DFT results

DFT (PBEsol) predicts that SnPbO$_{3}$ (tin lead oxide) (Amm2, No. 38) has an electron effective mass of 0.27 m0.

DFT (PBEsol) predicts that InGa2P3 (I-4m2) (+2.25% shear strain between [100] and [001]) has a hole effective mass (harmonic mean over directions) of 0.184 m0, a ΔE vs. the undeformed cell of 1.928 meV atom⁻¹ and a tangential stress of 1.265 GPa.

PBE0 predicts that Sc$_{4}$InAlN$_{6}$ (scandium indium aluminum nitride) (C2/m, No. 12) has a theoretical electronic band gap of 2.7 eV.

DFT (PBE) gives CrFeB$_{8}$ (chromium iron boride) (P2/m, No. 10) a DOS within ~0.2 eV of E$_{F}$ of 0.182 states/eV per atom.

DFT (PBE) gives Al$_{3}$As$_{2}$Sb (I$\bar{4}$m2, No. 119) (+1% biaxial strain in the (001) plane) a ΔE vs. the undeformed cell of 1.497 meV atom⁻¹ and an average in-plane stress (tensile positive) of 0.924 GPa.

DFT-LDA predicts that Cs$_{4}$WSO$_{6}$ (P3, No. 143) has an E$_{form}$ of -2.0 eV/atom.

PET-OMat-S (machine-learned potential) predicts that Hg$_{3}$S$_{2}$Se (P3m1, No. 156) (on the lattice of Cd3S2Se) has a bulk modulus B of 53 GPa.

HSE06 hybrid DFT predicts that ordered InP$_{0.5}$As$_{0.5}$ (P$\bar{4}$m2, No. 115) has a theoretical electronic band gap of 0.7 eV.

r2SCAN meta-GGA gives dhcp Cu a lowest zone-center optical phonon frequency (negative if imaginary) of 82.16 cm⁻¹.

r2SCAN meta-GGA gives GaSb (gallium antimonide) (P4/nmm, No. 129) (remark: doubtful: it includes the strain energy of another functional's geometry) an E$_{form}$ of 0.3 eV/atom. In experiments on GaSb (F-43m), the formation enthalpy is -41.9 kJ/mol.

PBE+D3 predicts that Na$_{3}$ClI$_{2}$ (P$\bar{3}$m1, No. 164) (+1.5% biaxial strain in the (0001) plane) has a ΔE vs. the undeformed cell of 1.199 meV atom⁻¹ and an average in-plane stress (tensile positive) of 0.483 GPa.

DFT (PBEsol) gives ordered Mg$_{0.375}$Zn$_{0.625}$O (P3m1, No. 156) (+1.5% shear strain between [11-20] and [0001]) an electron effective mass of 0.23 m0.

rev-vdW-DF2 gives Al$_{2}$B$_{2}$N$_{3}$P (P$\bar{6}$m2, No. 187) a unit cell dimension a of 3.289 Å, a c of 10.88 Å, a crystallographic density D$_{x}$ of 2.421 g/cc and an average distance from each atom to its closest neighbor of 1.899 Å.

DFT (PBEsol) gives PdNi$_{2}$ intermetallic (P6$_{3}$/mmc, No. 194) (at 2.5 GPa) a DOS within ~0.2 eV of E$_{F}$ of 1.981 states/eV per atom, a spin polarization P close to the Fermi level of -70.66 % and a max. atomic spin moment m$_{s}$ of 0.655 μB.

r2SCAN meta-GGA gives ordered Sn$_{0.25}$Si$_{0.75}$ (P3m1, No. 156) (+3.6% uniaxial strain along [1-100]) (remark: without LO-TO splitting) an ω$_{max}$(Γ) of 462 cm⁻¹.

DFT (PBEsol) predicts that ScInAlN3 (Imm2) (+0.8% uniaxial strain along [001]) has a hole effective mass (harmonic mean over directions) of 0.520 m0, a ΔE vs. the undeformed cell of 0.657 meV atom⁻¹ and a uniaxial stress (tension positive) of 2.759 GPa.